DFT results

crystal	symmetry	case	method	remark	ω_max(Γ) [cm-1]	experiment
orthorhombic tridymite (SiO2)	C2221	-3% uniaxial strain along [001]	DFT-PBEsol	without LO-TO splitting	1240	unstrained SiO2 (rutile (stishovite), P42/mnm): highest zone-centre phonon = 967 cm⁻¹ (Raman scattering)
HfTi2N	Cmmm	-	DFT-PBEsol	without LO-TO splitting	664	-
Ge4SnSSe4	R3m, no. 160	-	DFT-PBEsol	without LO-TO splitting	229	-
Cu2ZnSnS4	I-4	-	DFT-PBEsol	without LO-TO splitting	339	highest zone-centre phonon = 352 cm⁻¹ (single crystal, polarised Raman scattering)
Al3InP2Sb2	R3m, no. 160	+1% (0001) biaxial strain	PET-OMat-S (machine-learned potential)	without LO-TO splitting	417	-
Si	Ia-3	-	DFT-PBEsol	without LO-TO splitting	458	Si (Fd-3m): highest zone-centre phonon = 520 cm⁻¹ (Raman scattering)
ordered InP0.5As0.5	P3m1, no. 156	-	DFT-r2SCAN	without LO-TO splitting	305	-
IrCa2H5	I4mm, no. 107	fixed Sr2IrH5 cell	vdW-DF-C09	without LO-TO splitting	1935	-
BiSnCaBa	Pmmm, no. 47	-	DFT-PBEsol	without LO-TO splitting	142	-
HfBa2Se4	I4/mmm, no. 139	-	MACE-MPA-0 (machine-learned potential)	without LO-TO splitting	202	-
Au5Ti	Cmmm, no. 65	-	DFT-HSE06	without LO-TO splitting	205	-
WCo2	Cmcm	-	MACE-MPA-0 (machine-learned potential)	without LO-TO splitting	222	-
PtY	P6_3/mmc, no. 194	-	MACE-MPA-0 (machine-learned potential)	without LO-TO splitting	151	-
BiAgSrBa	F-43m, no. 216	-	AM05	without LO-TO splitting	98	-
Ga3In2SbAs4	R3m, no. 160	-	DFT-PBEsol	without LO-TO splitting	251	-
EuMg2As2	P-3m1, no. 164	-1.5% equibiaxial strain in (0001), other strain components zero	DFT-HSE06	without LO-TO splitting	286	-
Nb2V	I4/mmm, no. 139	fixed VMo2 cell	BEEF-vdW	without LO-TO splitting	240	-
TiWTa2	Fm-3m, no. 225	-	DFT (LDA)	without LO-TO splitting	228	-
MoCdSrBaO6	F-43m, no. 216	fixed BaSrZnMoO6 cell	DFT-r2SCAN	without LO-TO splitting	932	-
ZrGe	Cmcm	+3% biaxial strain in the (001) plane, other dimensions held	DFT-r2SCAN	without LO-TO splitting	231	-
ZrIn2F6	P-3m1, no. 164	-3.6% equibiaxial strain in (0001), other strain components zero	optB88-vdW	without LO-TO splitting	567	-
Ga2MgGeN4	I-42m, no. 121	uniaxial strain ∥ [001]: -0.5%	DFT-PBEsol	without LO-TO splitting	709	-
Ru2CaGeAs	I4mm, no. 107	+0.5% (100) biaxial strain	DFT-PBEsol	without LO-TO splitting	286	-
Bi3SbS4Br4	P1, no. 1	+2.4% (100) biaxial strain	rVV10	without LO-TO splitting	292	-
Be2SSe	I-42d	at 8 GPa	DFT-r2SCAN	without LO-TO splitting	688	-
Li2K2SeTe	P4mm, no. 99	uniaxial strain ∥ [110]: +1.2%	PET-OMat-S (machine-learned potential)	without LO-TO splitting	334	-
Sn2CoI6	C2/m, no. 12	-	rVV10	without LO-TO splitting	143	-
TaSnS2Se2	P3m1	-	HSE06+D3(BJ)	without LO-TO splitting	381	-
In2BAlAs4	R3m, no. 160	-	DFT-PBEsol	without LO-TO splitting	608	-
LiZrRuP	F-43m	-	DFT-PBEsol	without LO-TO splitting	417	-
Ru3Zr2Hf	P4/mmm, no. 123	uniaxial strain ∥ [001]: -1.5%	DFT-PBEsol	without LO-TO splitting	266	-
AlGa2ZnBa	I-4m2, no. 119	uniaxial strain ∥ [001]: -1%	DFT-PBEsol	without LO-TO splitting	253	-